DFT results

Compound  Space group  System  Functional  Mean atomic volume [Å³ per atom]  expt.
roquesite (copper indium sulfide)  -  -1.5% (001) biaxial strain  PET-MAD-S 1.6 (machine-learned potential)  21.0  unstrained CuInS2 (I-42d): volume = 21.20 Å³/atom (diffraction)
Ga2Te3  C2/m  -  DFT (LDA)  29.1  -